Simulation summary

[r2SCAN meta-GGA] rutile GeO2 (P42/mnm), (100) surface, 4.4 Å film: calculated direct band gap = 3.398 eV [measured: bulk GeO2 (rutile, P42/mnm): band gap = 4.6 eV (single crystal, spectroscopic ellipsometry)]
[r2SCAN+rVV10] CuNi7Co6 (P3m1, no. 156), Zn on the Co site (ZnCo) (site 1 of 6), 16.7% Zn: DOS near EF (about ±0.4 eV) = 0.846 states/eV per atom, electron spin polarization in an energy window around EF = -62.88 %, total spin moment ms of the cell = 13.5 μB, largest atomic spin magnetic moment = 1.988 μB
[N12] Ti3Au4 (I4/mmm), neutral Au vacancy (10-fold site), 35-atom cell: DOS near EF (about ±0.4 eV) = 0.774 states/eV per atom, electron spin polarization in an energy window around EF = 4.02 %, total spin moment ms of the cell = 1.249 μB, largest atomic spin magnetic moment = 0.211 μB
[DFT (PBEsol)] CoPdSb4 (P2_1/c, no. 14): average volume per atom = 21.0 Å³ per atom
[r2SCAN meta-GGA] Pt4MoNb5W6 (I-42m, no. 121) (remark: doubtful: it includes the strain energy of another functional's geometry): formation energy = -0.08 eV/atom
[r2SCAN meta-GGA] Al5Ga3P4As4 (P1, no. 1), Si on the Ga site (SiGa) (site 3 of 3), 1 in 6 (remark: doubtful): substitution energy = 1.66 eV
[TM] Al3Ag (P4/nmm, no. 129), (1 0 0) facet, 7.2 Å film: work function Φ = 4.13 eV
[HSE06 hybrid DFT] 6H-ZnS, Se on the Zn site (SeZn) (site 2 of 3), 1 in 18: lattice parameter along the a axis = 3.847 Å, cell parameter along the c axis = 18.98 Å, average of the 4 shortest interatomic distances from the doping site = 2.643 Å, relative change in volume per atom = 1.941 %
[r2SCAN meta-GGA] InNiCoHf (F-43m, no. 216), (1 1 0) facet, 6.6 Å film (remark: doubtful): surface formation energy = 1.89 J/m2
[HISS] CuYBaSe3 (P2_1/m, no. 11), (0 1 0) facet, 4.1 Å film: calculated bandgap energy = 3.26 eV
[r2SCAN meta-GGA] SrCa5Mg4 (P4/mmm), Zr substituting for Ca (site 2 of 3), 1 in 20: lattice parameter along the a axis = 3.960 Å, cell parameter along the c axis = 21.79 Å, average of the 4 shortest interatomic distances from the doping site = 3.107 Å, relative change in volume per atom = -2.183 %
[DFT (PBEsol)] AlLiRb2H6 (Fm-3m, no. 225), Cs on the Rb site (CsRb), 1 in 8: substitution energy = 0.11 eV
[DFT (PBEsol)] Y4Ir7Ge6 (Im-3m): DOS near EF (about ±0.4 eV) = 0.385 states/eV per atom
[HSE06 hybrid DFT] Ir2YP2, (100) surface slab, about 8 Å thick (on the ordered crystal's own axes): work function Φ = 4.27 eV
[r2SCAN+D3(BJ)] Sn3TiS8 (P3m1, no. 156): lattice parameter along the a axis = 3.603 Å, cell parameter along the c axis = 23.68 Å
[HSE06 hybrid DFT] FeRuP4 (P2/m, no. 10), (1 1 0) facet, 12.2 Å film: calculated bandgap energy = 0.20 eV